Calculated properties

* CoNiTe2 in R-3m, rhombohedral: DFT (PBEsol) density 8.850 g cm⁻³, nearest-neighbor distance averaged over all atoms 2.583 angstrom, cell parameter a 3.652 angstrom, cell parameter along the c axis 18.17 angstrom, average Co-site bond length (6 nearest neighbors) 2.570 angstrom
* CuGaI4 in P2/m, monoclinic: r2SCAN+D3(BJ) density 5.719 g cm⁻³, nearest-neighbor distance averaged over all atoms 2.795 angstrom, cell parameter a 6.713 angstrom, cell length b 4.008 angstrom, cell parameter along the c axis 6.917 angstrom, conventional unit-cell parameter β 90.51 °
* Sn5ZnO6 in P-3m1, trigonal: DFT (PBEsol) density 7.108 g cm⁻³, nearest-neighbor distance averaged over all atoms 2.422 angstrom, cell parameter a 3.369 angstrom, cell parameter along the c axis 17.94 angstrom, average Sn-site bond length (6 nearest neighbors) 2.504 angstrom
* wurtzite gallium antimonide in P63mc, hexagonal, started as wurtzite: DFT (PBEsol) density 5.573 g cm⁻³, nearest-neighbor distance averaged over all atoms 2.643 angstrom, cell parameter a 4.308 angstrom, cell parameter along the c axis 7.099 angstrom, minimum pair distance r_min around Ga sites 2.643 angstrom; vs measured: GaSb (zincblende, F-43m): density 5610 kg/m³ (298 K)
* B1 zinc telluride: DFT (PBEsol) density 7.080 g cm⁻³, nearest-neighbor distance averaged over all atoms 2.829 angstrom, cell parameter a 5.657 angstrom, average Zn-site bond length (6 nearest neighbors) 2.829 angstrom; vs measured: ZnTe (F-43m): density 5.6 g/cm³
* IrCoNi2Si8 in P2/m, monoclinic: DFT (PBE) density 5.948 g cm⁻³, nearest-neighbor distance averaged over all atoms 2.343 angstrom, cell parameter a 6.743 angstrom, cell length b 3.861 angstrom, cell parameter along the c axis 6.763 angstrom, conventional unit-cell parameter β 109.8 °
* MoSn2Te6 in R-3: rev-vdW-DF2 density 6.803 g cm⁻³, nearest-neighbor distance averaged over all atoms 2.796 angstrom, cell parameter a 7.362 angstrom, cell parameter along the c axis 17.15 angstrom, average Te-site bond length (3 nearest neighbors) 2.934 angstrom
* Co2Pt3Ni3 in Pmmm, orthorhombic: DFT (PBEsol) density 14.84 g cm⁻³, nearest-neighbor distance averaged over all atoms 2.541 angstrom, cell parameter a 3.603 angstrom, cell length b 3.699 angstrom, cell parameter along the c axis 7.382 angstrom, average Co-site bond length (12 nearest neighbors) 2.591 angstrom
* tetragonal FeTe in P4/nmm: rev-vdW-DF2 density 7.204 g cm⁻³, nearest-neighbor distance averaged over all atoms 2.566 angstrom, cell parameter a 3.617 angstrom, cell parameter along the c axis 6.463 angstrom, average Te-site bond length (4 nearest neighbors) 2.573 angstrom; vs measured: density 6.8 g/cm³, a = 3.827, c = 6.293 Å (295 K, powder X-ray diffraction)
* Nb2AlN3 in P-6m2, hexagonal: DFT (PBEsol) density 7.121 g cm⁻³, nearest-neighbor distance averaged over all atoms 2.135 angstrom, cell parameter a 2.925 angstrom, cell parameter along the c axis 16.04 angstrom, average Al-site bond length (6 nearest neighbors) 2.089 angstrom
* Na2AgF4 in Cmmm: DFT (PBE) density 3.380 g cm⁻³, nearest-neighbor distance averaged over all atoms 2.160 angstrom, cell parameter a 6.261 angstrom, cell length b 9.854 angstrom, cell parameter along the c axis 3.660 angstrom, average Na-site bond length (4 nearest neighbors) 2.232 angstrom
* BiNbAs2I2 in Imm2, orthorhombic: DFT (PBEsol) density 6.253 g cm⁻³, nearest-neighbor distance averaged over all atoms 2.710 angstrom, cell parameter a 7.697 angstrom, cell length b 8.672 angstrom, cell parameter along the c axis 11.23 angstrom, average Bi-site bond length (3 nearest neighbors) 2.817 angstrom